Computed values

ordered Mg₀.₄Hg₀.₄Zn₀.₂S [R3m, No. 160], -2.25% biaxial strain in the (11-20) plane; HSE; lattice constant c: 48.47 Å; density: 4.901 g/cm³; mean distance to the nearest neighbour: 2.429 Å; shortest distance from Mg to its first shell of neighbours: 2.421 Å; longest distance from Mg to its first shell of neighbours: 2.447 Å; strain normal to the (11-20) plane: 2.252 %
TaMoCo₂ [Pmmm, No. 47]; HSE (remark: doubtful: it includes the strain energy of another functional's geometry); energy of formation: 0.36 eV per atom
Swarts reagent [Ama2, No. 40]; rVV10; computed band gap: 4.43 eV [lab value: optical gap 4.3 eV (UV-vis-NIR absorption edge)]
ordered LiSn₀.₅Ge₀.₅SeS [Fmm2, No. 42]; AM05; mean electron mass: 0.32 electron masses
CdCN2 [R-3m], -0.5% biaxial strain in the (0001) plane; TASK; computed smallest direct gap: 4.130 eV
α-divanadium pentoxide, +0.5% biaxial strain in the (001) plane; MACE-MPA-0 (machine-learned potential) (remark: doubtful: it relaxed to a cell whose proportions differ from the given one's by over 8%); energy relative to the unstrained cell: 0.487 meV/atom; mean in-plane stress, positive in tension: 1.091 GPa
Zr₂Te₃SeCl₄ [Cm, No. 8], +4.5% shear strain between [100] and [010]; HSE (remark: without LO-TO splitting); top optical phonon: 288 cm⁻¹
Na₃TlI₄ [Cmmm, No. 65]; GGA-PBEsol; bulk modulus: 17 GPa
Zr₂AlC [C2/m, No. 12]; HSE03; density of states within about 0.4 eV of the Fermi level: 0.307 states/eV per atom
IrRh₃ [Pm3̄m, No. 221]; vdW-DF3-opt1; volume: 13.8 Å³ per atom
YSc₅AlN₇ [R3m, No. 160]; GGA-PBEsol (remark: without LO-TO splitting); top optical phonon: 662 cm⁻¹
P [P2/m], +1% uniaxial strain along [010]; HSE06+D3(BJ); computed band gap: 0.00 eV [lab value: unstrained P (black phosphorus, Cmce): band gap 0.3 eV (bulk)]
SnTaS3Se [P3m1]; DFT-LDA; volume: 20.6 Å³ per atom
LaYPt₂ [Amm2, No. 38], +1.6% biaxial strain in the (001) plane; r²SCAN+SOC; density of states within about 0.2 eV of the Fermi level: 0.642 states/eV per atom; mean Fermi velocity: 4.590 10⁵ m/s; energy relative to the unstrained cell: 4.513 meV/atom; mean in-plane stress, positive in tension: 1.885 GPa
Ba2LiO2Br [R-3m]; HISS+SOC; computed band gap: 4.74 eV
TiZrPbSe₆ [R3, No. 146]; vdW-DF3-opt2; volume: 24.9 Å³ per atom
Zr2MoC [P-6m2]; r²SCAN+SOC; volume: 16.8 Å³ per atom
AuIn2SbTe2 [I-4m2]; r²SCAN; lowest optical phonon at the zone centre (negative if imaginary): 18.61 cm⁻¹
silicon(IV) oxide [Ibam, No. 72], -3.6% biaxial strain in the (010) plane; HSE; computed smallest direct gap: 7.798 eV [lab value: unstrained SiO2 (P42/mnm): optical gap 8.75 eV (single crystal, 290 K, optical absorption threshold)]
elemental ruthenium [R3̄m, No. 166]; HISS; density of states within about 0.2 eV of the Fermi level: 0.648 states/eV per atom; mean Fermi velocity: 6.979 10⁵ m/s
hafnium monosulfide [P6₃/mmc, No. 194], on the lattice of TiS; vdW-DF-cx; density of states within about 0.2 eV of the Fermi level: 0.364 states/eV per atom; mean Fermi velocity: 4.750 10⁵ m/s
HgZn7S4Se4 [P3m1]; GGA-PBEsol; elastic constant C13: 42.90 GPa; elastic constant C33: 129.7 GPa; elastic constant C44: 23.63 GPa; Poisson's ratio (Hill average): 0.320; longitudinal speed of sound in a polycrystal: 4.444 km/s; transverse speed of sound in a polycrystal: 2.289 km/s
ordered Sc₀.₇₅Al₀.₂₅N [Pm3̄m, No. 221], +1.5% biaxial strain in the (001) plane; HSE; computed band gap: 1.43 eV
La₃Ga₂ [I4/mmm, No. 139]; r²SCAN; density of states within about 0.2 eV of the Fermi level: 1.083 states/eV per atom; Drude plasma energy (mean over directions): 4.199 eV; Drude plasma energy (in the basal plane): 4.693 eV; Drude plasma energy (along c): 2.974 eV; resistivity times mean free path, ρλ (mean over directions): 12.40 10⁻¹⁶ Ω m²; resistivity times mean free path, ρλ (in the basal plane): 9.806 10⁻¹⁶ Ω m²
Cs2ScLuS4 [P-3m1]; PET-MAD-S 1.6+D3(BJ) (machine-learned potential); elastic constant C44: 26.30 GPa; Poisson's ratio (Hill average): 0.260; longitudinal speed of sound in a polycrystal: 4.269 km/s; transverse speed of sound in a polycrystal: 2.431 km/s; elastic Debye temperature: 270.6 K
B2 PdAl [Pm3̄m, No. 221]; r²SCAN; resistivity at 300 K: 7.3 μΩ cm
CaAl2B2O7 [R32], at 2 GPa; HSE; computed band gap: 6.57 eV
hafnium(IV) oxide [Pca2₁, No. 29], -0.5% uniaxial strain along [100]; optPBE-vdW; energy relative to the unstrained cell: 0.300 meV/atom; uniaxial stress, positive in tension: -1.521 GPa
Sr₂CoAuC [P4/mmm, No. 123]; r²SCAN-L; volume: 21.8 Å³ per atom
K₂OsO₂Br₄ [I4/mmm, No. 139]; HSE; computed band gap: 3.07 eV
strontium pyroniobate [C2/m, No. 12]; GGA-PBEsol; elastic Debye temperature: 309.8 K
NbMoN [P4/nmm]; MS-B86bl; density of states within about 0.2 eV of the Fermi level: 0.294 states/eV per atom